Computed values

TiZrPb2S6 (Amm2, No. 38) | optB88-vdW | V/N 25 Å³ per atom
Nb2Ti3N5 (I4/mmm), +2% uniaxial strain along [100] | DFT-LDA | DOS within ~0.2 eV of EF 0.434 states/eV per atom | E_strain 5.284 meV atom⁻¹ | σ_uniaxial (tensile > 0) 8.506 GPa
ordered Ga0.25Al0.75N (P-43m, No. 215) | DFT (PBEsol) | unit cell dimension a 4.407 Å | mass density 4.011 g cm⁻³ | ⟨dNN⟩ 1.902 Å | shortest N nearest-neighbour distance 1.895 Å | d_max from N to its first coordination shell 1.948 Å
bromine trifluoride (Cmc21, No. 36) | r2SCAN+rVV10 (remark: doubtful: it relaxed to a cell whose proportions differ from the given one's by over 8%) | average electron effective mass 1.48 m_0
ordered Ba0.75Sr0.25Te (Pm-3m, No. 221), uniaxial strain ∥ [110]: -1% | DFT-LDA | V/N 39 Å³ per atom
WTiO5 (Amm2, No. 38) | DFT (PBE) (remark: doubtful: the cell's symmetry or starting geometry may have kept it from a lower structure) | DOS within ~0.2 eV of EF 0.084 states/eV per atom
W2HfCN2 (P-3m1, No. 164) | r2SCAN meta-GGA | DOS within ~0.2 eV of EF 0.430 states/eV per atom
Sn5Ge2Si5 (Pmm2) | PET-MAD-S 1.6 (machine-learned potential) | bulk elastic modulus 60 GPa
MgCo16Al12 (I-43m) | DFT (PBE) | unit cell dimension a 8.967 Å
ZrMgN2 (R-3m, No. 166) | DFT (PBE) | V/N 12 Å³ per atom
Ni2CoRu2Si10 (R3m, No. 160), at p = 8 GPa | r2SCAN meta-GGA | V/N 13 Å³ per atom
titanium monosilicide (Cmmm, No. 65), (010) biaxial strain, ε = -0.5% | MACE-MPA-0 (machine-learned potential) (remark: without LO-TO splitting) | highest-frequency Γ mode without LO–TO splitting 384 cm⁻¹
lanthanum arsenide (F-43m, No. 216) | RPBE | E_form -1.1 eV atom⁻¹; vs observed: LaAs (NaCl structure, Fm-3m): formation enthalpy = -73 kcal/mol
ordered Ga0.5Al0.5P (P-4m2, No. 115), at p = 1.5 GPa | MACE-MPA-0 (machine-learned potential) | V/N 20 Å³ per atom
SrGeO3 (R32) | HSE03 | theoretical electronic band gap 2.6 eV; vs observed: SrGeO3 (cubic perovskite, Pm-3m): band gap = 2.7 eV
Sn2MgBaO6 (P4/mmm, No. 123) | LAK (remark: doubtful: it includes the strain energy of another functional's geometry) | E_form -2.1 eV atom⁻¹
ordered Ge2.5Si0.5N4 (I-4, No. 82) | PBE0@PBE | theoretical electronic band gap 4.3 eV
ZrNiAl (P-62m) | DFT-LDA | DOS within ~0.2 eV of EF 0.516 states/eV per atom
Y2ScLaO6 (R3, No. 146) | DFT (PBE) (remark: doubtful) | average electron effective mass 0.77 m_0
Ta2ScLaO8 (P2, No. 3), cell parameters taken from YScTa2O8 | DFT (PBE) | average electron effective mass 2.41 m_0
ordered Hf0.5Zr0.5Se2 (R-3m, No. 166) | AM05 (remark: doubtful: it includes the strain energy of another functional's geometry) | E_form -1.0 eV atom⁻¹
Ga2InN3 (P3m1, No. 156), uniaxially strained by +2.4% along [1-100], zero transverse strain | GFN1-xTB (tight binding) | E_strain 3.825 meV atom⁻¹ | σ_uniaxial (tensile > 0) 3.475 GPa
germanium monosulfide, sheet | DFT-LDA | theoretical minimum direct band gap 1.355 eV
ordered AlP0.5As0.5 (Cc, No. 9) | GFN1-xTB (tight binding) | bulk elastic modulus 69 GPa